Calculated properties

1. ordered W0.5Mo0.5Se2 (P-6m2), biaxial ε_∥ = +2.25%, (0001) plane: PBE+D3(BJ) (remark: without LO-TO splitting) highest-frequency Γ mode without LO–TO splitting 343 cm^-1
2. ZrTe2, sheet, -1.5% biaxial strain in its plane: PET-OMAD-S (machine-learned potential) (remark: without LO-TO splitting) highest-frequency Γ mode without LO–TO splitting 230 cm^-1
3. Ni2IrCuAl2 (P-4m2): MACE-MPA-0 (machine-learned potential) (remark: without LO-TO splitting) highest-frequency Γ mode without LO–TO splitting 366 cm^-1
4. zincblende GaN, uniaxial strain ε = +2.4% along [001]: LDA (remark: without LO-TO splitting) highest-frequency Γ mode without LO–TO splitting 552 cm^-1 [experiment: unstrained GaN (F-43m): highest zone-centre phonon = 552 cm⁻¹]
5. Cr6RuPdN2 (P4/mmm): SevenNet-l3i5 (machine-learned potential) (remark: without LO-TO splitting) highest-frequency Γ mode without LO–TO splitting 912 cm^-1
6. Sc5InN6 (P-3m1): PBEsol (remark: without LO-TO splitting) highest-frequency Γ mode without LO–TO splitting 639 cm^-1
7. ordered In0.75Ga0.25N (Pm): PBE (remark: without LO-TO splitting) highest-frequency Γ mode without LO–TO splitting 584 cm^-1
8. Fe2Co2PdNi3 (Pmm2): PET-OMat-S (machine-learned potential) (remark: without LO-TO splitting) highest-frequency Γ mode without LO–TO splitting 267 cm^-1
9. GaS, two-dimensional structure, cell parameters taken from GaSe: PBE+D3 (remark: without LO-TO splitting) highest-frequency Γ mode without LO–TO splitting 329 cm^-1
10. B2 AuZn (Pm-3m), +2% biaxial strain in the (001) plane: PET-MAD-S 1.6 (machine-learned potential) (remark: without LO-TO splitting) highest-frequency Γ mode without LO–TO splitting 133 cm^-1
11. NiSi2 (Fm-3m), +2% biaxial strain in the (111) plane, other dimensions held: PBE (remark: without LO-TO splitting) highest-frequency Γ mode without LO–TO splitting 298 cm^-1
12. ordered Sn0.5Ge0.25Si0.25 (R3m): GFN1-xTB (tight binding) (remark: without LO-TO splitting) highest-frequency Γ mode without LO–TO splitting 389 cm^-1
13. AlGa4P3As2 (R3m): GFN1-xTB (tight binding) (remark: without LO-TO splitting) highest-frequency Γ mode without LO–TO splitting 367 cm^-1
14. LuAg (Pm-3m): PET-MAD-S 1.6 (machine-learned potential) (remark: without LO-TO splitting) highest-frequency Γ mode without LO–TO splitting 112 cm^-1
15. rocksalt ZrS (Fm-3m): PET-OMAD-S (machine-learned potential) (remark: without LO-TO splitting) highest-frequency Γ mode without LO–TO splitting 264 cm^-1
16. ordered Zr0.75Hf0.25O2 (P-4m2), biaxial ε_∥ = +1.5%, (001) plane: PBEsol (remark: without LO-TO splitting) highest-frequency Γ mode without LO–TO splitting 639 cm^-1
17. ordered Si0.5Sn0.5 (R-3m): PBE (remark: without LO-TO splitting) highest-frequency Γ mode without LO–TO splitting 435 cm^-1
18. NiAuCuAl (F-43m): EAM (force field) (remark: without LO-TO splitting) highest-frequency Γ mode without LO–TO splitting 250 cm^-1
19. AgNiCuAl (P4mm): MACE-MPA-0 (machine-learned potential) (remark: without LO-TO splitting) highest-frequency Γ mode without LO–TO splitting 268 cm^-1
20. ordered Ge0.75Si0.25 (P-4m2), ε = +2% along [001], all other strain components zero: rev-vdW-DF2 (remark: without LO-TO splitting) highest-frequency Γ mode without LO–TO splitting 375 cm^-1
21. ordered Zn0.5Hg0.5S0.5Te0.5 (Pmm2): PET-OMat-S+D3(BJ) (machine-learned potential) (remark: without LO-TO splitting) highest-frequency Γ mode without LO–TO splitting 245 cm^-1
22. delta′-NbN (P63/mmc), +2% uniaxial strain along [0001], other dimensions held: PBE (remark: without LO-TO splitting) highest-frequency Γ mode without LO–TO splitting 610 cm^-1
23. GaAlCO (P3m1), uniaxial strain ε = +1.2% along [0001]: PBEsol (remark: without LO-TO splitting) highest-frequency Γ mode without LO–TO splitting 659 cm^-1
24. ordered K0.5Na0.5AlTe2 (I422), uniaxial strain ε = +3% along [001]: PBEsol (remark: without LO-TO splitting) highest-frequency Γ mode without LO–TO splitting 326 cm^-1
25. SrAu5 (P6/mmm), ε = +1.5% along [0001], all other strain components zero: PBE (remark: without LO-TO splitting) highest-frequency Γ mode without LO–TO splitting 163 cm^-1
26. AlB2-type LuSi2, (0001) in-plane biaxial strain of +1.5%, no out-of-plane cell relaxation: PBE (remark: without LO-TO splitting) highest-frequency Γ mode without LO–TO splitting 367 cm^-1
27. ordered In2.5Ga0.5N2As (P31m): SevenNet-0 (machine-learned potential) (remark: without LO-TO splitting) highest-frequency Γ mode without LO–TO splitting 439 cm^-1
28. ThCo2 (Fd-3m): PBEsol (remark: without LO-TO splitting) highest-frequency Γ mode without LO–TO splitting 254 cm^-1
29. GaSb (F-43m), cell parameters taken from GaBi: PBEsol (remark: without LO-TO splitting) highest-frequency Γ mode without LO–TO splitting 192 cm^-1 [experiment: unstrained GaSb (zinc blende, F-43m): highest zone-centre phonon = 225.6 cm⁻¹ (Raman scattering)]
30. ordered MoSe1.5Te0.5 (P3m1), biaxial ε_∥ = -1.2%, (0001) plane: PBE+D3(BJ) (remark: without LO-TO splitting) highest-frequency Γ mode without LO–TO splitting 346 cm^-1
31. Sc6VTe2 (P-62m): MACE-MPA-0 (machine-learned potential) (remark: without LO-TO splitting) highest-frequency Γ mode without LO–TO splitting 187 cm^-1
32. PbO, two-dimensional structure: PBEsol (remark: without LO-TO splitting) highest-frequency Γ mode without LO–TO splitting 514 cm^-1